## B3Hg2Ir4 (No. 38), (001) surface
r²SCAN+rVV10 results
surface energy: 0.60 J/m²

## BiLi2Rb4Sb (No. 51)
HSE06+D3 results
theoretical least direct gap: 0.96 eV
density: 4.04 g/cm³
energy above competing phases: 86 meV/atom

## ScNiSn (Pnma), (210) surface
RPBE results
adsorption energy of H by RPBE: -0.82 eV
adsorption energy of CH3 by RPBE: 0.19 eV
adsorption energy of H less that of CH3 by RPBE: -1.02 eV

## GaTeZr (No. 129)
r²SCAN+rVV10 results
density: 7.35 g/cm³
energy above competing phases: 64 meV/atom
cohesive energy: 4.64 eV/atom
states at Fermi level: 0.42 per eV per atom

## Ga3Hf2Sb (No. 63)
r2SCAN results
net moment: 0.00 μB per atom

## AlInS3 (No. 141)
r2SCAN results
density: 3.69 g/cm³
energy above competing phases: 40 meV/atom
cohesive energy: 3.95 eV/atom

## DySbZr (No. 139), (001) surface
RPBE results
barrier to splitting adsorbed NH3 in RPBE: 1.20 eV
barrier to splitting gaseous NH3 in RPBE: 0.60 eV
energy of NH3's fragments side by side in RPBE: -0.74 eV
transition-state energy for splitting NH3 in RPBE: 0.60 eV
adsorption energy of whole NH3 in RPBE: -0.61 eV

## Si: silicon with 3 P added and 4 Si removed, in charge state +1, structure 10b690
Our DFT code (PBEsol) results
energy from the start: -1.49 eV

## Ba2HPd (No. 141)
r2SCAN results
net moment: 0.00 μB per atom

## ClO3SY3 (No. 166)
r2SCAN results
density: 4.47 g/cm³
energy above competing phases: 0 meV/atom
cohesive energy: 6.63 eV/atom

## MnV2O7 (R-3)
r²SCAN+U results
net moment: 0.00 μB per atom

## MnCN2 (manganese carbodiimide) (No. 166)
r2SCAN results
volume: 11.4 Å³ per atom

## CeNi4Cd (F-43m)
r2SCAN results
net moment: 0.01 μB per atom

## CaRu (No. 123)
r²SCAN+rVV10 results
largest atomic moment: 1.29 μB
magnetisation: 0.00 T
size of the spin polarisation at Fermi level: 0.0 %
lead of parallel spins over the best other order: -184.4 meV per magnetic atom

## +0.7%-strained AlIn3Sb4
VASP (HSE06, coarse mesh) results
log10 of the direct electron Auger coefficient Cn: -29.11 cm⁶/s
log10 of the direct hole Auger coefficient Cp: -29.46 cm⁶/s
height of the lowest X or L valley: 0.397 eV

## zinc-blende ZnS (No. 216), (110) surface
HSE06, with the vacuum from r²SCAN+rVV10 results
ionisation energy by HSE06: 6.75 eV
electron affinity by HSE06: 3.32 eV
measured: ionisation energy 7.5 eV ((110) face, photoemission), electron affinity 3.8 eV ((110) face, photoemission ionisation energy minus band gap)

## TiN gate on 1.8-nm-thick HfO2 and 0.7-nm-thick SiO2 with 3 oxygen-plane and 4 contact-plane vacancies, a capping plane containing 1 Al and 2 Zr, and a second plane containing 4 O
PBE results
work of separation: 5.47 J/m²

## diamond (C), doped with 10^19.6 cm⁻³ B, grown at 1700 °C with 10^−1 bar of hydrogen, annealed at 600 °C
VASP (PBEsol) results
remark: hydrogen from H2 or its compound with the anion, whichever gives it the lower chemical potential
log10 of the holes per cm³: 18.59
acceptor level: 0.253 eV
log10 of the solubility per cm³: 20.32
supersaturation: -0.651 eV

## Sr2Pd6Tl (C2/m), (001) surface
r2SCAN results
surface energy: 0.90 J/m²

## Al2TcTi (No. 123)
PBEsol results
theoretical band gap: 0.00 eV

## Li3NpO5 (No. 12)
r²SCAN+rVV10 results
net moment: 0.00 μB per atom

## B2CaIr2 (No. 70)
r2SCAN results
net moment: 0.00 μB per atom

## CaEu2Pt2 (No. 164)
PBE results
largest atomic moment: 6.71 μB
magnetisation: 1.09 T
size of the spin polarisation at Fermi level: 81 %
lead of parallel spins over the best other order: 6 meV per magnetic atom

## Al2N2Ti3 (No. 166), (0001) surface
r²SCAN+rVV10 results
surface energy: 1.25 J/m²